DFT results

With PBEsol, we obtain for GeSiW [I4mm] a formation enthalpy of -0.22 eV per atom.

Calculations on SnTi₃ [Pm3̄m] with LDA (remark: doubtful: it includes the strain energy of another functional's geometry) yield a formation enthalpy of -0.30 eV per atom.

Calculations on CdHgSe₂ [P3m1] with PBE yield a formation enthalpy of -0.41 eV per atom.

With r2SCAN, we obtain for a two-dimensional (2D) nanosheet of As₂Se₃ (remark: doubtful: it includes the strain energy of another functional's geometry) a formation enthalpy of -0.10 eV per atom.

With PBE, we obtain for NaNCO [R3m] (remark: doubtful: it includes the strain energy of another functional's geometry) a formation enthalpy of -0.96 eV per atom. When it is measured, the formation enthalpy is -405 kJ/mol (298.15 K, critically evaluated thermochemical data).

Calculations on CCr₂NNb₂ [P4mm] with optB88-vdW (remark: doubtful: it includes the strain energy of another functional's geometry) yield a formation enthalpy of -0.71 eV per atom.

With PET-OMat-S (machine-learned potential), we obtain for Ag₂Cu₄GaSn [Amm2] a formation enthalpy of 0.01 eV per atom.

With PBE, we obtain for MnNNb [I4₁md] a formation enthalpy of -0.43 eV per atom.

Calculations on Ag₂KSbTe₄ [I4̄2m] with SevenNet-l3i5 (machine-learned potential) yield a formation enthalpy of -0.27 eV per atom.

Calculations on S₂Se₂Tl₃V [Fmm2] with LDA (remark: doubtful: it includes the strain energy of another functional's geometry) yield a formation enthalpy of -0.53 eV per atom.

With LDA, we obtain for AlGa₄In₃Se₈ [P3m1] (remark: doubtful: it includes the strain energy of another functional's geometry) a formation enthalpy of -0.52 eV per atom.

Calculations on InNi₂Zr₂ [P4/mbm] with MACE-MPA-0 (machine-learned potential) yield a formation enthalpy of -0.51 eV per atom.

Calculations on HfZrCN [R3m] with PBE (remark: doubtful: it includes the strain energy of another functional's geometry) yield a formation enthalpy of -1.45 eV per atom.

With LDA, we obtain for Cu₂InO₄Sc [C2/m] a formation enthalpy of -2.01 eV per atom.

With LDA, we obtain for AlInN₅Sc₃ [Imm2] (remark: doubtful: it includes the strain energy of another functional's geometry) a formation enthalpy of -1.84 eV per atom.

Calculations on MgSSe₄Zn₄ [R3m] with PBEsol yield a formation enthalpy of -0.79 eV per atom.

With r2SCAN, we obtain for CuPt-ordered InGaAs2 [R3m] (remark: doubtful: it includes the strain energy of another functional's geometry) a formation enthalpy of -0.38 eV per atom.

With LAK, we obtain for AgIr₃ [Pm3̄m] a formation enthalpy of 0.51 eV per atom.

Calculations on rock-salt SnSe [Fm-3m] with LAK (remark: doubtful: it includes the strain energy of another functional's geometry) yield a formation enthalpy of -0.27 eV per atom. In experiments on SnSe (Pnma), the formation enthalpy is -88.6 kJ/mol.

Calculations on As₃Ca₂Rb₅ [I4/mmm] with PET-MAD-S 1.6+D3(BJ) (machine-learned potential) yield a formation enthalpy of -0.75 eV per atom.

With PBE, we obtain for brookite (O₂Ti) (remark: doubtful: it includes the strain energy of another functional's geometry) a formation enthalpy of -3.02 eV per atom. In the lab, O2Ti (Pbca) shows a formation enthalpy of -941.8 kJ/mol (brookite, 298 K).

Calculations on CRe₂SiY [Cmcm] with revPBE yield a formation enthalpy of -0.50 eV per atom.

Calculations on TiMoNi4 [C2/m] with PET-OMat-S (machine-learned potential) yield a formation enthalpy of -0.25 eV per atom.

With LDA, we obtain for Hf2ZrC3 [Immm] a formation enthalpy of -0.99 eV per atom.